triclinic CuSeF$_6$ in P-1, triclinic
functional: r²SCAN
calculated minimum direct band gap: 0.69 eV

triclinic samarium(III) selenite in P-1, triclinic
functional: HSE
remark: 4f levels left out
calculated minimum direct band gap: 5.34 eV

trigonal SrMnPtO$_6$ (strontium manganese platinum oxide) in P312, trigonal
functional: HSE
calculated minimum direct band gap: 1.26 eV

orthorhombic SrB$_2$S$_3$O$_{13}$ in Pnma, orthorhombic
functional: HSE
calculated minimum direct band gap: 8.60 eV
calculated electronic band gap E$_g$ with SOC included: 8.58 eV

monoclinic RbLiPu$_2$Br$_8$ (rubidium lithium plutonium bromide) in P2/m, monoclinic
functional: HSE
calculated minimum direct band gap: 3.06 eV

NdBi2O4Br in P4/mmm
functional: HSE
remark: 4f levels left out
calculated minimum direct band gap: 2.81 eV
calculated electronic band gap E$_g$ with SOC included: 1.97 eV
calculated minimum direct band gap with spin-orbit coupling: 2.67 eV

orthorhombic CaNiSnO(PO$_4$)$_2$ in Pnma, orthorhombic
functional: HSE
calculated minimum direct band gap: 4.52 eV
calculated electronic band gap E$_g$ with SOC included: 4.51 eV

monoclinic bismuth diselenide in C2/m, monoclinic
functional: GW (G0W0 from r²SCAN)
calculated minimum direct band gap: 1.18 eV
Z(VBM): 0.75
quasiparticle weight at the conduction band minimum: 0.79
calculated electronic band gap E$_g$ with SOC included: 0.62 eV
calculated minimum direct band gap with spin-orbit coupling: 0.62 eV

monoclinic dipotassium tetrathionate in Cc, monoclinic
functional: r²SCAN
calculated minimum direct band gap: 4.19 eV

monoclinic C$_2$H$_{10}$Li$_2$N$_2$O$_8$S$_2$ in C2/c, monoclinic
functional: HSE
calculated minimum direct band gap: 7.88 eV
calculated electronic band gap E$_g$ with SOC included: 7.81 eV

triclinic C$_{19}$H$_{20}$Ru in P-1, triclinic
functional: HSE
calculated minimum direct band gap: 3.22 eV
calculated electronic band gap E$_g$ with SOC included: 3.19 eV

hexagonal ZnMoN$_2$ (zinc molybdenum nitride) in P6$_3$/mmc, hexagonal
functional: HSE
calculated minimum direct band gap: 2.37 eV
calculated electronic band gap E$_g$ with SOC included: 0.98 eV

orthorhombic CeAm$_2$O$_4$ (cerium americium oxide) in Pbam, orthorhombic
functional: HSE
calculated minimum direct band gap: 0.59 eV

AgBr4Cl in P-1
functional: HSE
calculated minimum direct band gap: 2.34 eV
calculated electronic band gap E$_g$ with SOC included: 2.25 eV

CaPdSeO6 in P312
functional: HSE
calculated minimum direct band gap: 3.52 eV
calculated electronic band gap E$_g$ with SOC included: 3.41 eV

orthorhombic AgZn$_2$F$_5$ (silver zinc fluoride) in Cmcm, orthorhombic
functional: HSE
calculated minimum direct band gap: 3.42 eV
calculated electronic band gap E$_g$ with SOC included: 3.37 eV

monoclinic EuGa$_3$(BO$_3$)$_4$ in C2, monoclinic
functional: HSE
calculated minimum direct band gap: 2.86 eV

orthorhombic Ba$_2$MgZrSe$_5$ (barium magnesium zirconium selenide) in Cmc2$_1$, orthorhombic
functional: r²SCAN+rVV10
calculated minimum direct band gap: 1.09 eV

orthorhombic Rb$_3$AlSb$_2$ (rubidium aluminum antimonide) in Ibam, orthorhombic
functional: r²SCAN+rVV10
calculated minimum direct band gap: 0.92 eV
calculated electronic band gap E$_g$ with SOC included: 0.92 eV

AgIF6 in Fm-3m
functional: HSE
calculated minimum direct band gap: 4.09 eV
calculated electronic band gap E$_g$ with SOC included: 3.06 eV
calculated minimum direct band gap with spin-orbit coupling: 3.51 eV

monoclinic CaBiVO$_5$ (calcium bismuth vanadium oxide) in P2$_1$/c, monoclinic
functional: HSE
calculated minimum direct band gap: 4.51 eV
calculated electronic band gap E$_g$ with SOC included: 4.34 eV
calculated minimum direct band gap with spin-orbit coupling: 4.39 eV

cubic Ba$_2$RhTaO$_6$ (barium rhodium tantalum oxide) in Fm-3m, cubic
functional: HSE
calculated minimum direct band gap: 3.05 eV
calculated electronic band gap E$_g$ with SOC included: 3.00 eV
calculated minimum direct band gap with spin-orbit coupling: 3.00 eV

monoclinic Na$_2$MoTe$_4$O$_{12}$ in C2/c, monoclinic
functional: HSE
calculated minimum direct band gap: 3.73 eV
calculated electronic band gap E$_g$ with SOC included: 3.67 eV
calculated minimum direct band gap with spin-orbit coupling: 3.72 eV

trigonal Rb$_3$ICl$_2$ in P-3m1, trigonal
functional: HSE
calculated minimum direct band gap: 4.79 eV
calculated electronic band gap E$_g$ with SOC included: 4.46 eV
calculated minimum direct band gap with spin-orbit coupling: 4.46 eV

tetragonal LiBeAsO$_4$ in I-4, tetragonal
functional: HSE
calculated minimum direct band gap: 6.89 eV
calculated electronic band gap E$_g$ with SOC included: 6.62 eV

monoclinic Rb$_2$Li$_2$PuO$_4$ (rubidium lithium plutonium oxide) in C2/m, monoclinic
functional: HSE
calculated minimum direct band gap: 3.61 eV

cubic Sr$_2$CaTeO$_6$ in Fm-3m, cubic
functional: HSE
calculated minimum direct band gap: 5.32 eV
calculated electronic band gap E$_g$ with SOC included: 5.32 eV
calculated minimum direct band gap with spin-orbit coupling: 5.32 eV
observed: Sr2CaTeO6 (monoclinic double perovskite, P21/c): band gap = 3.75 eV (ceramic, UV-vis diffuse reflectance)

monoclinic Cd(BF$_4$)F in C2/c, monoclinic
functional: HSE
calculated minimum direct band gap: 6.67 eV
calculated electronic band gap E$_g$ with SOC included: 6.66 eV

tetragonal AcPSe in I4mm, tetragonal
functional: HSE
calculated minimum direct band gap: 0.64 eV
calculated electronic band gap E$_g$ with SOC included: 0.62 eV
calculated minimum direct band gap with spin-orbit coupling: 0.65 eV

Sr2PuNbO6 in C2/m
functional: r²SCAN
calculated minimum direct band gap: 0.40 eV
calculated electronic band gap E$_g$ with SOC included: 0.00 eV

monoclinic Tl$_2$MgSn$_2$S$_6$ (thallium magnesium tin sulfide) in C2/m, monoclinic
functional: HSE
calculated minimum direct band gap: 1.85 eV
calculated electronic band gap E$_g$ with SOC included: 1.43 eV
calculated minimum direct band gap with spin-orbit coupling: 1.76 eV

tetragonal Rb$_2$CaI$_2$Br$_2$ in I4/mmm, tetragonal
functional: HSE
calculated minimum direct band gap: 5.01 eV
calculated electronic band gap E$_g$ with SOC included: 4.69 eV
calculated minimum direct band gap with spin-orbit coupling: 4.69 eV